We ran DFT (PBE) on Dy₂Pd₂Pb (P4/mbm, #127) and found that its crystal density is 10.88 g/cc, its decomposition energy ΔEd (compound minus competing phases) is -40 meV atom⁻¹ and its DOS at the Fermi level is 0.57 per eV per atom.

We ran DFT (r2SCAN) on CsFe₂As₂ (I4/mmm, #139) and found that its E_f is -0.41 eV atom⁻¹.

When L12 ScIr₃ is calculated with DFT (r2SCAN), the magnetic moment per atom is 0.00 μ_B/atom.

We ran DFT (r2SCAN) on Li₆IrO₆ (R3̄, #148) and found that its crystal density is 4.55 g/cc, its decomposition energy ΔEd (compound minus competing phases) is -10 meV atom⁻¹ and its cohesive energy is 4.35 eV atom⁻¹.

We ran DFT (r2SCAN) on Cr₄FeBe₇ (P3̄m1, #164) and found that its incompressibility is 112 GPa.

When orthorhombic κ-Ga₂O₃ is calculated with DFT (r2SCAN), the magnetic moment per atom is 0.00 μ_B/atom.

When NaRu₂As₂ (I4/mmm, #139) is calculated with DFT (r2SCAN), the crystal density is 6.95 g/cc, the cohesive energy is 4.31 eV atom⁻¹ and the DOS at the Fermi level is 0.46 per eV per atom.

We ran DFT (r2SCAN) on Sc₃PtN (P4/mmm, #123) and found that its crystal density is 7.02 g/cc, its decomposition energy ΔEd (compound minus competing phases) is 164 meV atom⁻¹, its cohesive energy is 5.85 eV atom⁻¹ and its DOS at the Fermi level is 0.63 per eV per atom.

We ran DFT (r2SCAN) on La₂Co₃O₉ (P3̄m1, #164) and found that its crystal density is 6.23 g/cc, its cohesive energy is 5.34 eV atom⁻¹ and its DOS at the Fermi level is 0.39 per eV per atom.

When PbSnSeS (Pmn2₁, #31) is calculated with r2SCAN+rVV10, the magnetic moment per atom is 0.00 μ_B/atom.

We ran hybrid DFT (HSE06) on RbInBr₄ (I4₁/a, #88) and found that its calculated smallest direct band-gap energy Eg,dir is 4.02 eV.

When CsKTe₃ (Cmc2₁, #36) is calculated with r2SCAN+rVV10, the E_f is -0.86 eV atom⁻¹.

When Rb₂Hg(SeO₃)₂ (R3̄m, #166) is calculated with DFT (r2SCAN), the crystal density is 5.37 g/cc, the decomposition energy ΔEd (compound minus competing phases) is 10 meV atom⁻¹ and the cohesive energy is 3.39 eV atom⁻¹.

When Mg2Au (Pnma) is calculated with DFT (PBE), the crystal density is 6.98 g/cc, the decomposition energy ΔEd (compound minus competing phases) is -25 meV atom⁻¹, the cohesive energy is 2.52 eV atom⁻¹ and the DOS at the Fermi level is 0.35 per eV per atom.

When rock-salt LiBr (Fm-3m) is calculated with DFT (r2SCAN), the magnetic moment per atom is 0.00 μ_B/atom.

When RbLiS (P2₁3, #198) is calculated with DFT (r2SCAN), the magnetic moment per atom is 0.00 μ_B/atom.

We ran r2SCAN+rVV10 on Li₂TcCl₆ (R3̄, #148) and found that its E_f is -1.56 eV atom⁻¹.

When DyNi4P2 (P42/mnm) is calculated with DFT (PBE), the E_f is -0.84 eV atom⁻¹.

We ran DFT (PBE) on Co₂Be₇Si₂ (P3m1, #156) and found that its magnetic moment per atom is 0.00 μ_B/atom.

When Ti5O7Cl6 (C2) is calculated with DFT (r2SCAN), the E_f is -2.64 eV atom⁻¹.

When RuMoBr₆ (Pmm2, #25) is calculated with r2SCAN+U+rVV10, the E_f is -0.62 eV atom⁻¹.

We ran r2SCAN+rVV10 on BaSr₂SnSe₄ (R3̄m, #166) and found that its crystal density is 4.99 g/cc, its decomposition energy ΔEd (compound minus competing phases) is 64 meV atom⁻¹ and its cohesive energy is 4.41 eV atom⁻¹.

We ran r2SCAN+rVV10 on YAsS (Pnma, #62) and found that its crystal density is 5.27 g/cc, its decomposition energy ΔEd (compound minus competing phases) is -82 meV atom⁻¹, its cohesive energy is 5.33 eV atom⁻¹ and its DOS at the Fermi level is 0.01 per eV per atom.

We ran DFT (r2SCAN) on Sr₂Mn₂PdSb₄ (P4mm, #99) and found that its largest atomic magnetic moment is 4.14 Bohr magnetons, its magnetization is 0.00 T, its abs((N_↑ − N_↓)/(N_↑ + N_↓)) at EF is 0.0 % and its lowest energy among non-FM spin configurations, referenced to FM is -236 meV per magnetic atom.

When ScTaCo₆B₄ (P6/mmm, #191) is calculated with DFT (r2SCAN), the E_f is -0.38 eV atom⁻¹.

We ran DFT (r2SCAN) on Na₂Sn(C₂O₄)₂ (C2/c, #15) and found that its crystal density is 3.01 g/cc, its decomposition energy ΔEd (compound minus competing phases) is 83 meV atom⁻¹ and its cohesive energy is 5.36 eV atom⁻¹.

We ran DFT (r2SCAN) on Y₂NbReN₆ (Pc, #7) and found that its crystal density is 7.33 g/cc, its decomposition energy ΔEd (compound minus competing phases) is 20 meV atom⁻¹ and its cohesive energy is 6.23 eV atom⁻¹.

We ran DFT (PBE) on K₃Mn₂Sb₂As₂ (P4mm, #99) and found that its calculated band gap Eg is 0.00 eV.

We ran r2SCAN+rVV10 on Hg3Re2O8 (P-1) (no spin) and found that its crystal density is 7.85 g/cc and its cohesive energy is 4.46 eV atom⁻¹.

We ran r2SCAN+U on NaMnVO₄ (C2/c, #15) and found that its cell volume per atom is 13.1 Å^3/atom. As measured, NaMnVO4 (Pnma) has a volume of 12.49 Å³/atom (293 K, diffraction).

When Ni₃IrO₆ (R3̄, #148) is calculated with r2SCAN+U, the magnetic moment per atom is 0.30 μ_B/atom.

When Rb2ThF6 (P-62m) is calculated with r2SCAN0, the magnetic moment per atom is 0.00 μ_B/atom.